Simulation summary

1. tetragonal perovskite SrHfO3, Sr-site Ir, substitution level 1/6: DFT-HSE06 calculated widest gap near the Fermi level 0.670 eV, calculated gap between filled and empty levels 0.000 eV, net spin moment of the cell 3 μB, largest spin moment on one atom 2.390 μB [expt.: undoped SrHfO3 (cubic perovskite, Pm-3m): band gap 6.1 eV]
2. PdBiSe (space group P213), Sn substituting for Pd, 1 in 8: BEEF-vdW (remark: doubtful: it includes the strain energy of another functional's geometry) substitution energy 0.81 eV
3. Sr4As2Te (space group I41/amd, No. 141), As-site Se, substitution level 1/8: DFT-r2SCAN substitution energy -0.80 eV
4. Sc2TeSe (space group R-3m), (10-10) surface, 11.4 Å film: HISS calculated band gap 0.00 eV
5. Hf5Rh4Cu (space group P4/mmm), neutral Cu vacancy, 40-atom cell, from the pure elements: PET-OMat-S (machine-learned potential) defect formation energy 1.30 eV
6. Ta4WC5 (space group C2/m, No. 12): DFT-r2SCAN density of states within about 0.2 eV of the Fermi level 0.314 states/eV per atom
7. PdNiAuIn2 (space group P3m1, No. 156): DFT-PBEsol density of states within about 0.4 eV of the Fermi level 0.468 states/eV per atom
8. Cs5Br3I2 (space group C2/m): DD-r²SCANH calculated widest gap near the Fermi level 6.696 eV, calculated gap between filled and empty levels 6.696 eV
9. inverse Heusler Fe2CoAl, (110) surface, d_slab = 4.0 Å: DFT-r2SCAN work function 4.70 eV
10. PdAg8 (space group I4/mmm, No. 139): DFT-r2SCAN density of states within about 0.4 eV of the Fermi level 0.215 states/eV per atom
11. Hf2ZrGeO8 (space group I-42m, No. 121), neutral Hf self-interstitial, calculated in a cell of 24 atoms: DFT-HSE06 (remark: doubtful) calculated widest gap near the Fermi level 1.620 eV
12. wolframite-type MgMoO4, Mg-site Zr, substitution level 1/4: DFT-HSE06 calculated widest gap near the Fermi level 2.186 eV, calculated gap between filled and empty levels 1.247 eV, net spin moment of the cell 2 μB, largest spin moment on one atom 0.572 μB [expt.: MgMoO4 (C2/m): optical gap 4.97 eV (the energy at which the edge's Urbach tails converge, from 100 to 500 K, by optical absorption, on a single crystal)]
13. Y2CoZn (space group Fm-3m), (110) surface, 7.2 Å film: r²SCAN+rVV10 (remark: doubtful: it includes the strain energy of another functional's geometry) surface energy 1.40 J/m²
14. Cu7GaSi2 (space group I4/mmm, No. 139), (100) surface, d_slab = 5.9 Å: r²SCAN+SOC work function 4.61 eV
15. LaY2Cu2Al7 (space group C2/m, No. 12), neutral La antisite on the Y site, 36-site supercell, all Δμ = 0 relative to the elemental phases: DFT-PBEsol defect formation energy 0.39 eV
16. D03 Fe3Al, Fe-site Ga (next to 8 Fe), Ga doping level: 8.33%: DFT-HSE06 density of states within about 0.4 eV of the Fermi level 0.423 states/eV per atom, spin polarisation near the Fermi level -54.69 %, net spin moment of the cell 29.67 μB, largest spin moment on one atom 2.966 μB
17. Ba4GeP (space group Fddd, No. 70), neutral Ge vacancy defect, calculated in a cell of 24 atoms: DFT-PBEsol mean outward shift of the defect site's first shell of neighbours 0.114 Å, largest shift of a host atom 0.124 Å
18. VNi6Si (space group P4/mmm, No. 123), Ni-site Pt (next to 8 Ni and 4 Si), Pt doping level: 16.7%: HSE12s (remark: doubtful: the average over energy may be far from the value at the Fermi level itself, and can even change the other way) density of states within about 0.4 eV of the Fermi level 0.525 states/eV per atom
19. SrGaSi (space group P-6m2, No. 187), Ga-site Ge, substitution level 1/8: DFT-r2SCAN substitution energy 0.49 eV
20. Nb2Co2GaBi (space group I-42d, No. 122), neutral Nb antisite on the Ga site, 24-site supercell, all Δμ = 0 relative to the elemental phases: DFT-PBEsol (remark: doubtful) defect formation energy 3.13 eV
21. WPd2 (space group Immm, No. 71), (100) surface, d_slab = 5.5 Å: DFT-HSE06 work function 4.76 eV
22. Pd2AgSn2 (space group P-3m1, No. 164), (10-10) surface, d_slab = 7.8 Å: DFT-PBEsol surface energy 1.29 J/m²
23. InGa6P3NSb3 (space group Cm): DFT-r2SCAN (remark: doubtful: the cell and its end members may not have kept one structure) energy of mixing from InGa6P4Sb3 and InGa6N4Sb3 in the Cm structure 35.92 meV/atom
24. Zr2PtNi (space group Pmn21, No. 31): DFT-PBEsol density of states within about 0.4 eV of the Fermi level 0.816 states/eV per atom, shear modulus (Hill average) 42.08 GPa, Young's modulus (Hill average) 116.3 GPa, highest zone-centre vibration of the computed cell 216.7 cm⁻¹, Poisson's ratio (Hill average) 0.382, longitudinal speed of sound in a polycrystal 4.618 km/s